Computed values

According to r2SCAN, RhNbO4 (P21) has a mean atomic volume of 11.2 Å³/atom. At the r2SCAN+U level, CuMnF4 (P2/c) shows a mean atomic volume of 12.1 Å³/atom. According to HSE06, LiSiB (Pnma) has a mean atomic volume of 10.7 Å³/atom. At the r2SCAN+D4 level, PBr4 (R-3m) shows a mean atomic volume of 37.7 Å³/atom. At the r2SCAN+rVV10 level, Cs2OsO4Cl2 (P-4) shows a mean atomic volume of 28.5 Å³/atom. According to r2SCAN, sylvanite AgAuTe4 has a mean atomic volume of 29.5 Å³/atom. Experimentally, AgAuTe4 (P2/c) has a volume of 27.81 Å³/atom (diffraction). At the r2SCAN level, SrCaSiO4 (Pnma) shows a mean atomic volume of 14.9 Å³/atom. Measurements on SrCaSiO4 (Pna21) find a volume of 13.21 Å³/atom (diffraction). According to r2SCAN+rVV10, Cs2CuScBr6 (Fm-3m) has a mean atomic volume of 30.1 Å³/atom. At the r2SCAN+rVV10 level, Hg3Te2Se (P3_1) shows a mean atomic volume of 29.3 Å³/atom. According to r2SCAN+rVV10, La2FeGaN4 (C2) has a mean atomic volume of 14.2 Å³/atom. According to r2SCAN+rVV10, KLaS2 (R-3m) has a mean atomic volume of 28.7 Å³/atom. In experiments on KLaS2 (R-3m), the volume is 28.79 Å³/atom (300 K, diffraction). At the r2SCAN+U level, Ba2NiNbO6 (Fm-3m) shows a mean atomic volume of 13.1 Å³/atom. According to PBE, δ′-LiAl3 (Pm-3m) has a mean atomic volume of 16.3 Å³/atom. At the PBE level, Dy3Au8In5 (Pm-3m) shows a mean atomic volume of 21.5 Å³/atom. At the r2SCAN level, LuScNi2Sn (Pmmn) shows a mean atomic volume of 17.9 Å³/atom. According to r2SCAN, β-AgI (P6_3mc) has a mean atomic volume of 35.6 Å³/atom. As measured, it has a volume of 34.03 Å³/atom (diffraction). At the r2SCAN level, SrPtSn (P-62m) (treated as non-magnetic) shows a mean atomic volume of 24.1 Å³/atom. In experiments on SrPtSn (Pnma), the volume is 23.97 Å³/atom (diffraction). At the r2SCAN level, La2MgRhO6 (P2_1/c) shows a mean atomic volume of 12.3 Å³/atom. As measured, it has a volume of 12.37 Å³/atom (diffraction). At the r2SCAN+rVV10 level, PdTeCl (C2/m) shows a mean atomic volume of 27.1 Å³/atom. At the r2SCAN level, LaScSe3 (Pnma) shows a mean atomic volume of 25.9 Å³/atom. According to r2SCAN, TiMn6Sn5Ge (P6mm) has a mean atomic volume of 18.0 Å³/atom. At the r2SCAN level, BeTe (P4_2/mnm) shows a mean atomic volume of 23.8 Å³/atom. According to HSE06, Cr3O8 (P-1) has a mean atomic volume of 15.7 Å³/atom. At the r2SCAN level, Sc2Zr3Si4 (P2_1/c) shows a mean atomic volume of 18.5 Å³/atom.